Q: What does BEEF-vdW give for Ba1 H1 N1 Sr1 (P3m1) (compare: mixture)?
A: The energy of formation ΔE$_{f}$ at the BEEF-vdW level is -0.567 eV per atom, the BEEF-vdW ensemble spread in E$_{form}$ is 0.216 eV per atom, the spread in the energy relative to the mixture of competing phases is 6 meV/atom and the proportion of ensemble members predicting it to be more stable than the competing-phase mixture is 0.0 %.

Q: What does r²SCAN+rVV10 give for KLiO (Cmce)?
A: The mass density is 2.41 g/cc, the decomposition energy (negative if stable) is 7 meV/atom and the E$_{coh}$ is 3.40 eV per atom.

Task: estimate the r²SCAN+rVV10 result for Na2PtH4 (I4/mmm).
Answer: formation energy -0.43 eV per atom

Task: estimate the DFT (r2SCAN) result for Ca2 F1 P1 (Pmmn).
Answer: optical dielectric constant 5.45, lowest optical phonon frequency at Γ 98 cm⁻¹, maximum phonon frequency ω$_{max}$ at Γ (with NAC) 391 cm⁻¹, lowest polar phonon frequency 99 cm⁻¹ and birefringence in the static limit 0.44

Q: What does r²SCAN+rVV10 give for Cl4 Ga2 Te3 Zn2 (P1)?
A: The decomposition energy (negative if stable) is 38 meV/atom.

Q: What does DFT (r2SCAN) give for Be1 Ni1 Si1 (F-43m)?
A: The mass density is 4.50 g/cc, the E$_{coh}$ is 4.62 eV per atom and the electronic density of states at the Fermi level N(E$_{F}$) is 0.382 per eV per atom.

Q: What does DFT (r2SCAN) give for NiAs-type BaO?
A: The high-frequency dielectric constant ε$_{∞}$ (r2SCAN) is 4.03.
Experimentally, BaO (Fm-3m) has an electronic permittivity of 3.83.

Q: What does r²SCAN+rVV10 with independent particles and G0W0's gap give for Br6 Cl2 Mg3 Sn1 (P-3m1)?
A: The ε$_{∞}$ (IPA) is 3.53, the Abbe number (ν$_{d}$) is 31.0, the polarization anisotropy of the absorption onset is 0.00 eV and the absorption coefficient at 230 nm is 27.11 per μm.